Calculations on B2 CoFe (under uniaxial strain of +3% in the [111] direction, other dimensions fixed) with DFT-r2SCAN yield a net moment of 2.40 μB per atom. When unstrained CoFe (Pm-3m) is measured, the saturation moment per atom is 2.42 μB (ordered alloy).

Calculations on ordered InGa$_{0.5}$Al$_{0.5}$Se$_{3}$ in Cm, No. 8 with DFT (LDA) yield a mean electron mass of 0.15 electron masses.

With DFT-PBE, we obtain for Au2CuSn3 in P63/mcm (+3% biaxial strain in the (0001) plane, other dimensions held) a density of states within about 0.4 eV of the Fermi level of 0.404 states/eV per atom, an energy relative to the unstrained cell of 19.56 meV/atom and a mean in-plane stress, positive in tension of 4.046 GPa.

Calculations on ordered PbHf$_{0.5}$Ti$_{0.5}$O$_{3}$ in P4mm, No. 99 with DFT-PBE (remark: doubtful: it includes the strain energy of another functional's geometry) yield an energy of formation of -2.45 eV per atom.

With r2SCANh, we obtain for Sr$_{2}$BN$_{2}$Br in R-3m, No. 166 (-1% biaxial strain parallel to (0001)) a calculated smallest direct gap of 4.167 eV.

With DFT-PBEsol, we obtain for Ba2TiSnO6 in P4/mmm a lowest optical phonon at the zone centre (negative if imaginary) of -248.8 cm⁻¹ and a mean electronic relative permittivity of 5.511.

With DFT-PBE, we obtain for MnFeC$_{2}$O$_{6}$ in R-3, No. 148 a volume of 10.2 Å³ per atom.

With DFT-r2SCAN, we obtain for vacancy-ordered double perovskite Cs2SnCl6 in Fm-3m (remark: without LO-TO splitting) a top optical phonon of 298 cm⁻¹. Measurements on it find a highest zone-centre phonon of 308 cm⁻¹ (vacancy-ordered double perovskite, powder, Raman spectroscopy).